Computed values

Compound, Symmetry, Case, Theory, Remark, Result, lab value
beta-MnO2, P42/mnm, -, r2SCAN+U, -, E_form -1.8 eV atom⁻¹, "formation enthalpy = -520.3 kJ/mol (pyrolusite, 298 K)"
LiNbO3-type magnesium titanium trioxide, -, oxygen vacancy, r2SCAN with HSE06 band edges, further charges may be stable, 300 K emission peak width (FWHM) for capture of a VBM hole by the +1 charge state 0.64 eV, -
SrZn2F6, No. 12, "(20-1) surface, terminated by F over Zn, from the bulk band edges", r²SCAN, -, electron affinity χ 3.0 eV, -
ScAuGe, No. 186, "(10-10) surface, terminated by AuGe over 2 Sc", r²SCAN, -, work function 4.8 eV, -
CoCr2Se4, No. 12, "(100) surface, terminated by Cr over Se", r²SCAN, -, filled surface-state level above E_v 0.41 eV; scalar surface stress ½ Tr f (positive if tensile) -0.3 N/m, -
Ba2YCu2CoO7, No. 47, "(011) surface, terminated by half a layer of O over CuO", r²SCAN, -, work function 3.9 eV, -
Ag6Mo10O33, P-1, -, r²SCAN, -, cell volume per atom 13 Å^3/atom, volume = 13.71 Å³/atom (diffraction)
LuCo2Ge2, I4/mmm, "(001) surface, ending in half a plane of Lu over Ge", r²SCAN, -, sphere-integrated magnetisation of the outermost cobalt atoms 0.72 μB, -
Y2FeGaC, P4/mmm, "(110) surface, ending in half a plane of Y over FeGaC", r²SCAN, -, work function 2.8 eV, -
TeSe2, No. 166, selenium vacancy, r2SCAN+rVV10 with HSE06 band edges, further charges may be stable, E(2+/0) - E_VBM 0.31 eV; E_CBM - E(2+/0) 0.10 eV, -
Sn2Se3 (tin sesquiselenide), No. 62, "(100) surface, terminated by Sn (out of SnSe) over Se (out of SnSe), Se, Sn (out of SnSe), Se (out of SnSe) and SnSe, from the bulk band edges", HSE06, -, VBM depth below vacuum 4.8 eV, -
cubic barium difluoride, No. 225, substitutional manganese on the barium site, r2SCAN with HSE06 band edges, -, E(0/-) - E_VBM 7.61 eV; E_CBM - E(0/-) 1.16 eV; E(-/2-) - E_VBM 7.92 eV; E_CBM - E(-/2-) 0.84 eV; E(2-/3-) - E_VBM 8.72 eV; E_CBM - E(2-/3-) 0.04 eV, -